Task: estimate the SevenNet-0 (machine-learned potential) result for Ga$_{2}$BiPO$_{8}$ in Cmmm.
Answer: Voigt–Reuss–Hill shear modulus 72.57 GPa, Young's modulus (Voigt–Reuss–Hill average) 182.1 GPa, Poisson's ratio (Hill) 0.255, v$_{L}$ (polycrystal) 5.760 km s⁻¹, isotropic aggregate V$_{S}$ 3.304 km s⁻¹ and Debye temperature derived from elastic moduli 498.0 K

Q: What does PET-MAD-S 1.6 (machine-learned potential) give for TaGaP in P4/nmm (on the lattice of TaSiP) (remark: without LO-TO splitting)?
A: The maximum zone-center phonon frequency (no LO-TO splitting) is 336 cm-1.

Q: What does r²SCAN+D3(BJ) give for C$_{6}$H$_{4}$ClNO$_{2}$ in P1 (pressurized to 4 GPa)?
A: The maximum first-shell bond length around nitrogen is 1.337 angstrom and the ΔV/V$_{0}$ is -15.39 %.

Q: What does r²SCAN give for NaGaSe$_{2}$O$_{8}$ in C2/m?
A: The V/N is 13.0 Å³/atom.

Task: estimate the TASK result for LiInS$_{2}$ in P$\bar{3}$m1 (remark: doubtful).
Answer: hole effective mass (harmonic mean over directions) 0.657 mₑ

Task: estimate the PET-OMAD-S+D3(BJ) (machine-learned potential) result for Sr3Ti2ZrO9 in P-3m1 (-1.2% biaxial strain in the (0001) plane).
Answer: E(ε) − E(0) 3.643 meV/atom and avg. in-plane stress (+ = tension) -4.013 GPa

Q: What does MS-PBEl give for LaTiAu$_{2}$Ga in I$\bar{4}$m2?
A: The V/N is 21.2 Å³/atom.

Task: estimate the vdW-DF-C09 result for MgRh$_{2}$Zn in Fm$\bar{3}$m (lattice parameters set to MgRh$_{2}$Si values).
Answer: D(E) averaged from about 0.2 eV below to about 0.2 eV above E$_{F}$ 0.699 states/eV per atom and Fermi velocity averaged over the Fermi surface 5.194 10⁵ m/s

Task: estimate the r²SCAN result for Cs$_{4}$HgP$_{2}$ in R$\bar{3}$m.
Answer: formation enthalpy -0.48 eV atom⁻¹

Task: estimate the PET-OMAD-S (machine-learned potential) result for AlBP$_{2}$ in P3m1.
Answer: V/N 15.7 Å³/atom

Task: estimate the PBEsol result for Na$_{3}$In$_{3}$SeS$_{5}$ in P31m (remark: without LO-TO splitting).
Answer: maximum zone-center phonon frequency (no LO-TO splitting) 275 cm-1

Q: What does HSE06+D3 give for Li$_{2}$ZrCl$_{6}$ in R$\bar{3}$?
A: The theoretical E$_{g}$ is 5.01 eV.

Task: estimate the MACE-MPA-0 (machine-learned potential) result for Sc2Rh4ZnGa in P4/mmm.
Answer: single-crystal elastic constant C44 87.58 GPa, Poisson's ratio (Hill) 0.311, v$_{L}$ (polycrystal) 5.450 km s⁻¹, isotropic aggregate V$_{S}$ 2.855 km s⁻¹ and Debye temperature derived from elastic moduli 384.1 K

Q: What does r²SCAN give for NaInBr$_{4}$ in I$\bar{4}$?
A: The mass density is 3.210 g/cm3, the ⟨d$_{NN}$⟩ is 2.588 angstrom, the a is 7.610 angstrom, the cell length c is 8.171 angstrom and the mean radius of the first coordination shell around the bromine site is 2.525 angstrom.

Q: What does DD-r²SCANH give for BaMg$_{2}$O$_{3}$ in Immm (pressurized to 12 GPa)?
A: The theoretical E$_{g}$ is 6.04 eV.

Task: estimate the WC result for CoSn2 in Fm-3m (+1% biaxial strain in the (001) plane).
Answer: V/N 19.4 Å³/atom
When unstrained CoSn2 (I4/mcm) is measured, the volume is 18.42 Å³/atom (diffraction).

Q: What does r²SCAN give for ZrMoSe4 in P-6m2 (on the lattice of TiMoSe4)?
A: The D(E) averaged from about 0.2 eV below to about 0.2 eV above E$_{F}$ is 0.193 states/eV per atom.

Q: What does r²SCAN give for TaPt in Cmcm?
A: The minimum optical phonon frequency ω$_{min}$ at the Γ point (imaginary modes negative) is 82.82 cm-1.

Task: estimate the LDA result for Pt$_{2}$Rh$_{3}$Au$_{4}$ in Fmm2 (remark: doubtful: it includes the strain energy of another functional's geometry).
Answer: mixing energy relative to Pt$_{5}$Au$_{4}$ and Rh$_{5}$Au$_{4}$ in the I4/mmm structure 12.83 meV/atom

Q: What does PBEsol give for KNaPb2Br6 in R3?
A: The V/N is 35.2 Å³/atom.

Task: estimate the r²SCAN result for Na2Ga2OSe3 in C2 (-0.5% uniaxial strain along [010]).
Answer: minimum optical phonon frequency ω$_{min}$ at the Γ point (imaginary modes negative) 64.49 cm-1, average ε$_{∞}$ 4.709 and directionally averaged long-wavelength refractive index 2.170

Q: What does PBEsol give for Nb$_{2}$Cr$_{3}$Mo in R$\bar{3}$m (-1% (0001) biaxial strain)?
A: The theoretical E$_{g}$ is 0.00 eV.

Q: What does PBEsol give for Cd$_{2}$GeSiAs$_{4}$ in I$\bar{4}$2m?
A: The formation enthalpy is 0.00 eV atom⁻¹.

Q: What does MACE-MPA-0+D3(BJ) (machine-learned potential) give for CaPb3Ga4O10 in P1?
A: The compression modulus is 116 GPa.

Task: estimate the BEEF-vdW result for Ti$_{7}$Ge in Pm$\bar{3}$ (lattice parameters set to V$_{7}$Ge values).
Answer: D(E) averaged from about 0.2 eV below to about 0.2 eV above E$_{F}$ 1.480 states/eV per atom

Task: estimate the PBEsol result for Mg2Zn2S3Te in Amm2 (at 1 GPa) (remark: without LO-TO splitting).
Answer: maximum zone-center phonon frequency (no LO-TO splitting) 392 cm-1

Q: What does TM give for In2AlP2As in P3m1 (-3% biaxial strain in the (0001) plane)?
A: The E(ε) − E(0) is 20.71 meV/atom and the avg. in-plane stress (+ = tension) is -4.673 GPa.

Q: What does PET-OMat-S (machine-learned potential) give for NbWSiC$_{3}$ in P3m1 (remark: without LO-TO splitting)?
A: The maximum zone-center phonon frequency (no LO-TO splitting) is 713 cm-1.

Task: estimate the r²SCAN result for Ta$_{3}$TiVN$_{5}$ in P3m1.
Answer: formation enthalpy -1.36 eV atom⁻¹

Task: estimate the vdW-DF2 result for Tl$_{3}$Cd$_{2}$Cl$_{7}$ in I4/mmm (remark: doubtful).
Answer: hole effective mass (harmonic mean over directions) 1.613 mₑ

Q: What does GW (G0W0 from HSE06) give for CsRbAgSb in Ama2 (+3% (001) biaxial strain)?
A: The theoretical E$_{g}$ is 2.03 eV.

Q: What does PBEsol give for SrPbCu$_{2}$As$_{2}$ in P$\bar{3}$m1 (lattice parameters set to SrBaCu$_{2}$As$_{2}$ values)?
A: The minimum optical phonon frequency ω$_{min}$ at the Γ point (imaginary modes negative) is 40.37 cm-1.